Computed values

(110)-oriented AlTaO4 surface in C2/m, d_slab = 10.9 Å; LDA (remark: doubtful: it includes the strain energy of another functional's geometry); surface formation energy: 1.17 J/m²
Li3Ga2 in R-3m; r2SCAN (remark: doubtful); cell parameter a: 4.313 Å; c: 13.77 Å; mean nearest-neighbour distance: 2.641 Å; shortest nearest-neighbor distance: 2.626 Å; vs lab value: a = 4.367, c = 13.896 Å (Al2Li3 type)
rhombohedral CrBr3, free-standing 2D crystal, 2-layer; LDA; maximum local spin moment: 2.992 μ_B
C in Fmmm, free-standing 2D crystal, 2-layer; LDA; workfunction: 4.50 eV; vs lab value: C (P63/mmc): work function = 4.8 eV (film, 7 layers, Kelvin probe force microscopy in ultra-high vacuum)
TaAs2 in C2/m; rSCAN; calculated energy of the lowest unoccupied state relative to the highest occupied state: 0.000 eV
TiTaC in Imma; r2SCAN (remark: doubtful: it includes the strain energy of another functional's geometry); ΔE_f: -0.68 eV atom⁻¹
PbSnSeTe in R3m, Bi substituting for Pb, 25% Bi; revPBE; calculated energy of the lowest unoccupied state relative to the highest occupied state: 0.000 eV
Si-II, manganese at a substitutional site (Mn_Si), 1 in every 32 substituted; PBE; density of states within about 0.4 eV of the Fermi energy: 0.382 states/eV per atom; degree of spin polarisation around E_F: -7.78 %; net spin magnetisation per cell: 2.663 μ_B; maximum local spin moment: 2.675 μ_B